Calculated properties

r2SCAN predicts that orthorhombic Ru$_2$LaGe$_2$N in No. 69 has a crystal density of 7.960 g/cm3, an avg. NN distance r$_{NN}$ of 2.215 Å and an average distance from Ge to the nearest atom of 1.867 Å.
PBEsol gives orthorhombic AgCoEr in No. 74 a crystal density of 10.69 g/cm3, an avg. NN distance r$_{NN}$ of 2.735 Å, a unit-cell parameter a of 5.140 Å, a b of 5.430 Å, a lattice constant c of 7.440 Å and a mean distance between the silver site and the 6 closest atoms of 2.663 Å.
r2SCAN predicts that W2CuAl5 in P4/mmm has a crystal density of 8.120 g/cm3, an avg. NN distance r$_{NN}$ of 2.659 Å, a unit-cell parameter a of 3.761 Å, a lattice constant c of 8.186 Å and a mean distance between the tungsten site and the 12 closest atoms of 2.740 Å.
r2SCAN predicts that Ni3AuIn8 in Pm-3m has a crystal density of 8.665 g/cm3, an avg. NN distance r$_{NN}$ of 2.700 Å, a unit-cell parameter a of 6.279 Å, a mean interatomic distance between gold and its 8 nearest neighbouring atoms of 2.807 Å and a mean interatomic distance between nickel and its 8 nearest neighbouring atoms of 2.691 Å.
PBEsol gives orthorhombic HfCuAgSe$_3$ in No. 63 a crystal density of 8.245 g/cm3, an avg. NN distance r$_{NN}$ of 2.537 Å, a unit-cell parameter a of 3.738 Å, a b of 12.73 Å, a lattice constant c of 9.936 Å and a mean distance between the silver site and the 12 closest atoms of 3.145 Å.
PBEsol gives cubic Ni$_4$MnEr in No. 216 a crystal density of 9.685 g/cm3, an avg. NN distance r$_{NN}$ of 2.529 Å, a unit-cell parameter a of 6.792 Å and a mean distance between the nickel site and the 6 closest atoms of 2.402 Å. In experiments on it, a = 6.96 Å (polycrystal, Debye-Scherrer X-ray diffraction).
PBEsol predicts that tetragonal AgSrBa$_2$ in No. 99 has a crystal density of 4.579 g/cm3, an avg. NN distance r$_{NN}$ of 3.543 Å, a unit-cell parameter a of 4.027 Å, a lattice constant c of 10.51 Å and a mean distance between the silver site and the 8 closest atoms of 3.401 Å.
r2SCAN gives Ti5Ir in P4/mmm a crystal density of 7.299 g/cm3, an avg. NN distance r$_{NN}$ of 2.752 Å, a unit-cell parameter a of 3.039 Å, a lattice constant c of 10.63 Å and a mean distance between the iridium site and the 8 closest atoms of 2.675 Å.